Computed values

Q: What does r²SCAN+rVV10 give for RhFeO3 (R-3)?
A: The energy relative to the most stable decomposition products is 52 meV/atom.

Q: What does r²SCAN+rVV10 give for AgBaYTe3 (Cmcm)?
A: The density ρ is 6.19 g cm⁻³, the energy relative to the most stable decomposition products is -32 meV/atom and the cohesive energy per atom is 4.37 eV per atom.

Task: estimate the DFT-PBE result for Cd2Ag2Ba (I4/mmm).
Answer: total magnetic moment per atom 0.00 μ_B/atom

Task: estimate the DFT-HSE06 result for MnAgCl3 (R32).
Answer: calculated band gap 3.97 eV

Task: estimate the DFT-PBE result for V2CrN3 (P-62m).
Answer: enthalpy of formation -0.95 eV per atom

Q: What does DFT-r2SCAN give for PbRh3Sr2 (R-3m)?
A: The enthalpy of formation is -0.37 eV per atom.

Q: What does DFT-r2SCAN give for MnGdC2 (Amm2)?
A: The mean atomic volume is 13.1 Å³ per atom.

Q: What does DFT-HSE06 give for HfSrN2 (P4/nmm)?
A: The calculated smallest direct gap is 2.65 eV, the density ρ is 7.33 g cm⁻³ and the energy relative to the most stable decomposition products is -92 meV/atom.

Q: What does DFT-r2SCAN give for CaNaSb (P-62m)?
A: The calculated band gap is 1.34 eV.

Task: estimate the DFT-r2SCAN result for the (110) surface plane of Pt2MgY (Fm-3m).
Answer: E_vac − EF 3.47 eV

Task: estimate the r²SCAN+rVV10 result for SrLiSb (Pnma).
Answer: density ρ 4.41 g cm⁻³, energy relative to the most stable decomposition products -86 meV/atom and cohesive energy per atom 3.26 eV per atom

Q: What does r²SCAN+rVV10 give for SnMgK2 (P63/mmc)?
A: The bulk modulus B is 17 GPa.

Task: estimate the DFT-PBE result for SnCuTm (P63mc) (remark: 4f levels left out).
Answer: calculated band gap 0.00 eV

Task: estimate the DFT-r2SCAN result for Cr2RbH5S (Amm2).
Answer: density ρ 2.44 g cm⁻³ and cohesive energy per atom 2.74 eV per atom

Q: What does DFT-r2SCAN give for montroydite (HgO) (Pnma)?
A: The mean atomic volume is 16.7 Å³ per atom.
When it is measured, the volume is 16.07 Å³/atom (diffraction).

Task: estimate the DFT-r2SCAN result for AlRh2Mn2 (I4/mmm).
Answer: mean atomic volume 13.8 Å³ per atom